First-principles data

* In3GaSeS3 (Pm), -3% biaxial strain in the (001) plane: r2SCAN meta-GGA energy relative to the unstrained cell 8.331 meV/atom, mean in-plane stress, positive in tension -1.911 GPa
* ordered Mg<sub>0.2</sub>Cd<sub>0.8</sub>Se (#160): PET-MAD-S 1.6 (machine-learned potential) (remark: without LO-TO splitting) highest zone-center phonon 308 cm⁻¹
* Pt<sub>2</sub>Co<sub>5</sub>NiGe<sub>4</sub> (#42): r2SCAN meta-GGA density of states within about 0.4 eV of the Fermi level 0.515 states/eV per atom, spin polarisation near the Fermi level -49.32 %, largest spin moment on one atom 1.624 μB
* HfCu<sub>4</sub>Al (#216): MACE-MPA-0 (machine-learned potential) volume 13.6 Å³ per atom
* Na<sub>2</sub>CdS<sub>2</sub> (#156): DFT (PBEsol) (remark: doubtful) mean electronic relative permittivity 5.333, mean lattice thermal conductivity at 300 K 1.587 W/(m K), lattice thermal conductivity across the c axis at 300 K 1.849 W/(m K), lattice thermal conductivity along the c axis at 300 K 1.063 W/(m K), mean lattice thermal conductivity at 300 K with a single isotope of each element 1.595 W/(m K), long-wavelength refractive index (mean over directions) 2.309
* WZrTi<sub>2</sub>N<sub>4</sub> (#25): r2SCAN meta-GGA formation energy -1.44 eV per atom
* K2PbGeBr6 (R3): DFT (PBEsol) hole mass (harmonic mean over directions) 0.226 m_e, shear modulus (Hill average) 7.12 GPa, Young's modulus (Hill average) 19.30 GPa, elastic constant C11 34.26 GPa, elastic constant C12 20.29 GPa
* AcInTe2 (P21/m): r2SCAN meta-GGA formation energy -1.33 eV per atom
* SrNb<sub>2</sub>O<sub>6</sub> (#12): AM05 electron effective mass 1.08 electron masses
* LaNi<sub>2</sub>P<sub>2</sub> (#139), under biaxial strain of +2% in the (001) plane, other dimensions fixed: HSEsol+SOC theoretical band gap 0.00 eV; vs lab value: unstrained LaNi2P2 (I4/mmm): band gap = 0 eV (metallic, no gap)
* YAl (Pm-3m): BEEF-vdW density of states within about 0.4 eV of the Fermi level 0.443 states/eV per atom
* ordered Sc<sub>2</sub>In<sub>0.5</sub>Al<sub>0.5</sub> (#187): DFT-LDA formation energy -0.40 eV per atom